{"compound": "Ca2PdC6", "space_group": "R-3m", "method": "r²SCAN", "mean atomic volume [Å³ per atom]": 13.9}
{"compound": "Ca6TiO8", "space_group": "Fm-3m", "method": "r²SCAN", "theoretical Eg [eV]": 3.98}
{"compound": "RbTlPdI4", "space_group": "Pmmm", "system": "(010) surface plane, against: TiO2", "method": "HSE06, as a correction to r2SCAN+rVV10", "remark": "about 0.5 eV more on a face of like energy", "IP (HSE06) [eV]": 5.62, "HSE06 electron affinity [eV]": 4.01}
{"compound": "LiTa3N4", "space_group": "P-3m1", "system": "(10-14) surface plane", "method": "r²SCAN", "work function [eV]": 3.55}
{"compound": "LiCd2AlTe4", "space_group": "I-42m", "method": "HSE06", "theoretical Eg [eV]": 2.40}
{"compound": "FeIr2", "space_group": "Immm", "method": "r²SCAN", "crystallographic density Dx [g/cm3]": 17.97, "E_compound − E_competing phases [meV atom⁻¹]": 97, "cohesive energy [eV per atom]": 6.35, "N(EF) [per eV per atom]": 0.95}
{"compound": "BiVO4", "space_group": "I4_1/acd", "method": "r²SCAN", "total magnetic moment per atom [μB/atom]": 0.00}
{"compound": "Li7Zn2P", "space_group": "R3m", "system": "(0001) surface plane", "method": "GGA-PBEsol", "surface formation energy [J/m2]": 0.54}
{"compound": "Cu2ZnSiSe3S", "space_group": "Cm", "method": "r²SCAN", "compression modulus [GPa]": 76}
{"compound": "BiInO3", "space_group": "R-3", "method": "HSE06", "theoretical Eg [eV]": 3.38}
{"compound": "Ag3NbS4", "space_group": "P-43m", "method": "the study of doping limits (r2SCAN+rVV10, against HSE06's band edges)", "VBM-referenced Fermi energy at the hole-doping limit [eV]": 0.16, "n-type doping limit below the CBM [eV]": 0.87, "lower of the two doping limits, each measured into the gap from its band edge [eV]": 0.16}
{"compound": "La4SnBiON", "space_group": "Pmn2_1", "system": "(120) surface plane", "method": "r²SCAN", "remark": "on (120), N next to La, H to N", "DFT-r2SCAN energy of side-by-side NH3 dissociation products [eV]": -1.10}
{"compound": "β-As2Te3", "space_group": "R-3m", "method": "r2SCAN+D4", "shear modulus G [GPa]": 21, "Young's modulus [GPa]": 51}
{"compound": "NaLi2In3Rh4F24", "space_group": "R-3", "method": "r²SCAN", "E_compound − E_competing phases [meV atom⁻¹]": 24, "cohesive energy [eV per atom]": 3.98}
{"compound": "Ti4Ge3Si", "space_group": "P2_1/m", "system": "(012) surface plane", "method": "r²SCAN", "surface formation energy [J/m2]": 1.50}
{"compound": "BiP7", "space_group": "P213", "system": "start: r²SCAN", "method": "G0W0@r2SCAN", "smallest direct energy gap from single-shot GW with r²SCAN orbitals and eigenvalues [eV]": 2.39, "energy difference between the lowest direct and fundamental quasiparticle gaps (G₀W₀, r²SCAN starting point) [eV]": 0.03}
{"compound": "KSrAuTe", "space_group": "P4/mmm", "system": "face: (0 0 1)", "method": "a learned potential, on slabs that it relaxed and DFT didn't", "weighted surface energy ⟨γ⟩ from the Wulff construction (slabs optimised with an ML potential, not with DFT) [J/m2]": 0.30, "area fraction of the dominant facet family in the Wulff shape (MLIP-relaxed slabs, no DFT relaxation) [%]": 61, "equilibrium crystal shape (ECS) flatness (slabs relaxed by ML potential, not DFT)": 1.25, "elongation of the Wulff polyhedron based on surface slabs relaxed by a machine-learned force field instead of DFT": 1, "Wulff shape sphericity (MLIP-relaxed slabs, no DFT relaxation)": 0.80, "{001} contribution to the surface area of the equilibrium crystal shape (ECS), from slabs optimized with an ML potential rather than DFT [%]": 39}
{"compound": "Y2CdWO7", "space_group": "Cmcm", "method": "r²SCAN", "mean atomic volume [Å³ per atom]": 13.3}
{"compound": "CuPS", "space_group": "Pnma", "method": "r²SCAN", "equilibrium crystal shape (ECS) elongation": 1.07, "particle flatness (Wulff model)": 1.1, "proportion of the equilibrium particle surface occupied by the dominant facet type [%]": 37, "Wulff-shape surface energy Σγ_hkl A_hkl/ΣA_hkl [J/m2]": 0.51, "formation energy at a particle size of 5 nm [eV per atom]": -0.224, "sphericity of the Wulff shape": 0.89}
{"compound": "K16Cd8OTe15", "space_group": "Pmc2_1", "method": "r2SCAN+rVV10", "compression modulus [GPa]": 19}
{"compound": "CsNdSe2", "space_group": "P6_3/mmc", "method": "r2SCAN+rVV10", "formation energy from the elements [eV per atom]": -2.03}
{"compound": "Ni3Pt13Cu2", "space_group": "P31m", "method": "r²SCAN", "maximum atomic magnetic moment μ_max [μ_B]": 1.09, "volume magnetization μ0M [T]": 0.18, "absolute value of the spin polarization at EF [%]": 3, "energy of the lowest non-ferromagnetic order relative to the ferromagnetic state [meV per magnetic atom]": 8}
{"compound": "Sc8WN10", "space_group": "C2/m", "method": "LDA", "mean atomic volume [Å³ per atom]": 11.1}
{"compound": "W2SeS3", "space_group": "P6_3/mmc", "method": "r2SCAN+rVV10", "mean atomic volume [Å³ per atom]": 18.8}
{"compound": "HfTa2C3", "space_group": "P63/mcm", "method": "r²SCAN", "formation energy from the elements [eV per atom]": -0.80}
{"compound": "NaTa7Ge7Sb7", "space_group": "P4/nmm", "method": "r2SCAN+rVV10", "remark": "with spin-orbit coupling", "E_compound − E_competing phases [meV atom⁻¹]": 41}
{"compound": "Co2AsP3", "space_group": "P2_1", "method": "HSE06", "theoretical Eg [eV]": 0.76}
{"compound": "hexagonal V2N", "system": "(10-10) surface plane", "method": "r²SCAN", "work function [eV]": 3.37}
{"compound": "CaTl3", "space_group": "Pm-3m", "method": "GGA-PBEsol", "compression modulus [GPa]": 39}
{"compound": "Zn3Si5C2N6", "space_group": "I-43m", "system": "(321) surface plane", "method": "r²SCAN", "remark": "may be polar", "surface formation energy [J/m2]": 2.88}
{"compound": "Sr2AlSbO6", "space_group": "Fm-3m", "system": "neutral O vacancy", "method": "r²SCAN", "change in net spin moment caused by a single vacancy [μ_B]": 0.00}
{"compound": "Zn2SiO4-I", "method": "r2SCAN+rVV10", "mean atomic volume [Å³ per atom]": 12.3, "experiment": "volume 12.52 Å³/atom (diffraction)"}